DFT results

PBEsol run on cubic Ba4Ni3H12 in No. 229 finished: average volume per atom = 11.8 Å³ per atom
r2SCAN+rVV10 run on RbKPdP2 in Cmcm finished: average volume per atom = 27.4 Å³ per atom
r2SCAN+U run on La2CuScO6 in P21/c finished: average volume per atom = 12.5 Å³ per atom
r²SCAN run on cubic Co2TaGa in No. 225 finished: average volume per atom = 12.9 Å³ per atom [measured: volume = 12.99 Å³/atom (diffraction)]
r²SCAN run on GaVO4 in Pc finished: average volume per atom = 18.9 Å³ per atom
r2SCAN+rVV10 run on rhombohedral TlHg3Cd3SnAs3Se12 in No. 146 finished: average volume per atom = 29.0 Å³ per atom
HSE06+D3 run on orthorhombic Be3I4Br2 in No. 33 finished: average volume per atom = 28.3 Å³ per atom
HSE06 run on hexagonal LuWB4 in No. 191 finished: average volume per atom = 9.6 Å³ per atom
r2SCAN+rVV10 run on tetragonal BaPtH3 in No. 139 finished: average volume per atom = 13.4 Å³ per atom
r2SCAN+U run on monoclinic Ni5O8 in No. 12 finished: average volume per atom = 10.3 Å³ per atom
r²SCAN run on tetragonal MgGa2GeN4 in No. 121 finished: average volume per atom = 11.5 Å³ per atom
r2SCAN+U run on monoclinic TlCu3O2 in No. 12 finished: average volume per atom = 16.1 Å³ per atom